Computed values

| Crystal | Symmetry | System | Functional | Remark | Result | lab value |
|---|---|---|---|---|---|---|
| cubic Laves phase LaAl₂(211) | - | - | r2SCAN+rVV10 | - | work function 3.4 eV | - |
| Ga₄Se₃ | Pnnm, orthorhombic | - | r2SCAN+rVV10 | - | ΔHf -0.5 eV/atom | - |
| LiNO₃ | R3̄c, rhombohedral | - | HSE06 hybrid DFT | - | computed direct band gap 5.58 eV | - |
| Y₂AlGe₃(103) | Pnma, orthorhombic | - | r2SCAN meta-GGA | - | surface formation energy 0.9 J m-2 | - |
| Nd₂NiRu | P2₁/m, monoclinic | - | r2SCAN meta-GGA | - | volumetric mass density 8.28 g cm⁻³; energy above the lowest-energy combination of other phases 15 meV atom⁻¹; DOS(EF) 0.44 per eV per atom | - |
| Y₂O₂(O₂) | C2/m, monoclinic | - | PBEsol ΔSCF, scaled to measurement | - | estimated lowest 4f→5d absorption energy of Ce³⁺ 2.96 eV | - |
| Zn₁₆Ti₁₆O₄₇Te | P1, triclinic | ISPIN = 1 | r2SCANh | - | ΔHf -2.6 eV/atom | - |
| MgHgCd2Se4 | I-42m | - | r2SCAN+rVV10 | - | ΔHf -0.8 eV/atom | - |
| Ni₁₆ZrTi₇O₃₂ | P4̄3m, cubic | - | HSE06 hybrid DFT | - | V/N 10 Å^3/atom | - |
| Rb2ZrV2O8 | P-3 | - | r2SCAN+U | - | magnetization M 0.0 μB/atom | - |
| BaPtAs₂ | Cmcm, orthorhombic | - | r2SCAN meta-GGA | - | K0 54 GPa | - |
| FeGa₄Al | I4/mcm, tetragonal | - | r2SCAN meta-GGA | - | maximum local magnetic moment 1.74 μB; Js 0.21 T; magnitude of the spin polarization at the Fermi level 34 %; FM stabilisation energy against the most favourable competing order 48 meV per magnetic atom | - |
| Hf₄O(001) | Cmce, orthorhombic | - | r2SCAN meta-GGA | - | surface formation energy 2.0 J m-2 | - |
| WO₂Cl₂ | Pmc2₁, orthorhombic | - | r2SCAN+D4 | - | computed band gap of the free-standing monolayer 2.57 eV | - |
| Nb₃Mo₃SnSi(101̄1) | R3, rhombohedral | - | the study of adsorption in BEEF-vdW (on RPBE's structures) | - | BEEF-vdW ensemble uncertainty in the H adsorption energy 0.06 eV | - |
| Pt2BiSb | P-6m2 | (11-20) surface | r2SCAN+rVV10 | - | work function 4.6 eV | - |
| YCo(CN)₆ | P6₃/mmc, hexagonal | interstitial Ag | r2SCAN meta-GGA | - | binding energy for single-Ag insertion -2.54 eV; ΔV on adding one Ag atom -1.0 Å^3; ΔM_tot of the cell on adding one Ag atom 1 μB | - |
| TmPt₂Cu | P4/mmm, tetragonal | - | r2SCAN meta-GGA | - | volumetric mass density 16.03 g cm⁻³; energy above the lowest-energy combination of other phases -12 meV atom⁻¹; DOS(EF) 0.14 per eV per atom | - |
| double perovskite Ba₂ScTaO₆(100) | - | - | r2SCAN+rVV10 | from the mean of two faces 2.3 eV apart | electron affinity Eea calculated with a semilocal XC functional 1.46 eV; semilocal ionisation potential IP = E_vac − EV 5.10 eV | - |
| Ga2BiTe | P-3m1 | - | r2SCAN+rVV10 | - | volumetric mass density 6.35 g cm⁻³; energy above the lowest-energy combination of other phases 66 meV atom⁻¹; crystal binding energy relative to isolated atoms 2.92 eV/atom; DOS(EF) 0.06 per eV per atom | - |
| orthorhombic perovskite SrPbO₃ | - | - | HSE06 hybrid DFT | - | computed direct band gap 1.42 eV; computed Eg (with SOC) 1.40 eV | band gap 1.76 eV (optical) |
| MgCd₁₁Zn₄Se₁₆ | I4̄2m, tetragonal | - | r2SCAN+rVV10 | - | ΔHf -0.8 eV/atom | - |
| BiInSe₃ | R3̄m, rhombohedral | - | HSE06 hybrid DFT | - | computed Eg 0.9 eV | BiInSe3 (alloy, R-3m): band gap 0.85 eV (film, optical) |
| LuRhGe2 | Immm | - | r2SCAN+rVV10 | - | G-modulus 49 GPa; tensile modulus 132 GPa | - |